First-principles data

Crystal; Symmetry; Method; Remark; Result; measured
NiCoCrNbO6; Pna21; HSE06; -; "theoretical smallest direct gap 3.25 eV; theoretical band gap in the presence of spin-orbit coupling 3.22 eV"; -
AgO6SrTaTi; R3; HSE06; -; "theoretical smallest direct gap 3.40 eV; theoretical band gap in the presence of spin-orbit coupling 3.24 eV"; -
MgO6PdSm2; P21/c; HSE06; 4f levels left out; "theoretical smallest direct gap 3.42 eV; theoretical band gap in the presence of spin-orbit coupling 3.38 eV"; -
ordered In0.75Al0.25As; P-43m; HSE06+D3; -; "theoretical smallest direct gap 1.23 eV; theoretical band gap in the presence of spin-orbit coupling 1.11 eV; calculated density 5.38 g/cc; formation energy with respect to competing phases 9 meV atom⁻¹"; -
ordered GaTe0.5Se0.5; P-6m2; HSE06; -; "theoretical smallest direct gap 1.02 eV; theoretical band gap in the presence of spin-orbit coupling 0.88 eV"; GaTe0.5Se0.5 (alloy, monoclinic, C2/m): band gap = 1.8 eV (nanostructure, photoluminescence)
ordered In1.5Ga0.5O3; Pmmn; r²SCAN; -; theoretical smallest direct gap 1.85 eV; -
MgO4W; C2/m; HSE06; -; "theoretical smallest direct gap 5.93 eV; theoretical band gap in the presence of spin-orbit coupling 5.88 eV"; MgO4W (P2/c): optical gap = 4.17 eV (at an unstated temperature, by ultraviolet–visible spectroscopy, on a sample made by solid-state reaction)
Na6O8W; Fd-3m; r²SCAN; -; theoretical smallest direct gap 0.48 eV; -
RbRhS2; R-3m; HSE06; -; "theoretical smallest direct gap 2.38 eV; theoretical band gap in the presence of spin-orbit coupling 2.19 eV"; -
NbS4Tl3; I-43m; HSE06; -; "theoretical smallest direct gap 3.13 eV; theoretical band gap in the presence of spin-orbit coupling 2.60 eV"; band gap = 2.58 eV
Zr5Ge3O16; I-4; HSE06; -; theoretical smallest direct gap 5.78 eV; -
Ag3In2(PO4)3; R-3c; HSE06; -; "theoretical smallest direct gap 3.92 eV; calculated density 4.99 g/cc"; -